Simulation summary

When ZnSiO3 (C2/c) is measured, the volume is 11.05 Å³/atom (diffraction). We ran MACE-MPA-0+D3(BJ) (machine-learned potential) on zinc metasilicate (space group No. 12) and found that its volume is 10 Å³/atom. We ran PET-OMat-S (machine-learned potential) on V substituting for Mo in TiMoTe4 (space group P-6m2) (1 in 4) (remark: doubtful: it includes the strain energy of another functional's geometry) and found that its substitution energy is -0.1 eV. When a CoPd(11-20) slab (space group No. 166) (6.7 Å film) is calculated with DFT (PBE), the net moment is 1.1 μB/atom. When a Ti2NiSn(100) slab (space group No. 40) (9.1 Å film) is calculated with PW91, the calculated band gap is 0.0 eV.